Computed values

At the r²SCAN+D4 level, tetragonal B2NP [P-4m2] (uniaxially strained by +2% along [001]) shows a volume per atom of 8.7 Å^3/atom. At the DFT-HSE06 level, tetragonal AgZr6Al [P4/mmm] shows a volume per atom of 21.1 Å^3/atom. At the DFT (LDA) level, monoclinic CdHg2ZnS4 [Cm] shows a volume per atom of 23.0 Å^3/atom. At the DFT-PBEsol level, rhombohedral NaSbTe2 [R-3m] shows a volume per atom of 30.9 Å^3/atom. At the SCAN+rVV10 level, cubic Li3PS4 [P-43m] shows a volume per atom of 25.9 Å^3/atom. At the PET-MAD-S 1.6 (machine-learned potential) level, MoS3 [Imma] shows a volume per atom of 19.0 Å^3/atom. According to DFT-r2SCAN, tetragonal SnSe2 [I-42d] has a volume per atom of 32.5 Å^3/atom. As measured, SnSe2 (P-3m1) has a volume of 25.64 Å³/atom (diffraction). According to DFT-r2SCAN, triclinic Li4Te3S [P1] has a volume per atom of 25.2 Å^3/atom. At the DFT-r2SCAN level, Ba2CaNbO6 [C2/m] (-1.5% uniaxial strain along [100]) shows a volume per atom of 15.3 Å^3/atom. At the DFT-r2SCAN level, tetragonal Ta2MoGa [P4/mmm] shows a volume per atom of 16.5 Å^3/atom. According to DFT (LDA), cubic Zn2Sn [Fm-3m] has a volume per atom of 20.2 Å^3/atom. At the PET-OMAD-S (machine-learned potential) level, YTaO4 [I41/amd] shows a volume per atom of 14.4 Å^3/atom. Experimentally, YTaO4 (P2/c) has a volume of 12.21 Å³/atom (diffraction). According to rVV10, triclinic Mn2AsPSe8 [P-1] has a volume per atom of 22.3 Å^3/atom. According to PET-MAD-S 1.6 (machine-learned potential), rhombohedral Al4P3Bi [R3m] has a volume per atom of 23.0 Å^3/atom. At the DFT-HSE06 level, CaYCd2 [Fm-3m] shows a volume per atom of 27.1 Å^3/atom. According to PET-MAD-S 1.6+D3(BJ) (machine-learned potential), LaFClI [R3m] (-1.5% biaxial strain in the (0001) plane) has a volume per atom of 26.9 Å^3/atom.